When a (100) surface slab of Fe-Pt-Ni compound FePtNi (around 8 Å in thickness, indices relative to the ordered structure's axes) is calculated with optB86b-vdW, the net spin moment is 1.31 μ_B/atom. We ran BEEF-vdW on the (110) facet of Rh-Co-Al compound RhCo2Al3 (P4/mmm) (8.2 Å thick layer) and found that its net spin moment is 0.07 μ_B/atom. When the Pu-Zn-Ga compound Pu2Zn3Ga (R-3m) is calculated with r²SCAN, the net spin moment is 1.87 μ_B/atom. When Sr2TiRuO6 (strontium titanium ruthenium oxide) (Fm-3m) is calculated with GGA-PBEsol (remark: doubtful: two programs disagree under PBEsol), the net spin moment is 0.19 μ_B/atom. When the (010) facet of Mn-Fe-Co compound Mn5FeCo6 (Cmmm) (11.9 Å thick layer) is calculated with HSE, the net spin moment is 2.62 μ_B/atom. When the (10-10) facet of U-Au compound UAu2 (P6/mmm) (4.1 Å thick layer) is calculated with rVV10 (remark: not the ground state), the net spin moment is 1.23 μ_B/atom. When the (110) facet of Fe-Co-Ga compound FeCo2Ga (Fm-3m) (8.0 Å thick layer) is calculated with r²SCAN, the net spin moment is 1.44 μ_B/atom. We ran vdW-DF-cx on Heusler Co2MnGa and found that its net spin moment is 1.02 μ_B/atom. Experiment gives it a saturation moment per atom of 1.012 μB (L21 full Heusler (Cu2MnAl type), magnetometry). We ran N12 on the (10-11) surface of Co4Cu (R-3m) (8.5 Å film) and found that its net spin moment is 1.27 μ_B/atom. When a (101) film of Hf3Ru2Pd (about 12 Å thick ({310} on the underlying cubic axes), with Co for the outermost Ru) is calculated with HSE, the net spin moment is 0.14 μ_B/atom. When SrIr2O6 (P-31m) is calculated with r²SCAN, the net spin moment is 0.23 μ_B/atom. When Cs2VF4 (I4/mmm) is calculated with HSE (remark: not the ground state), the net spin moment is 0.43 μ_B/atom.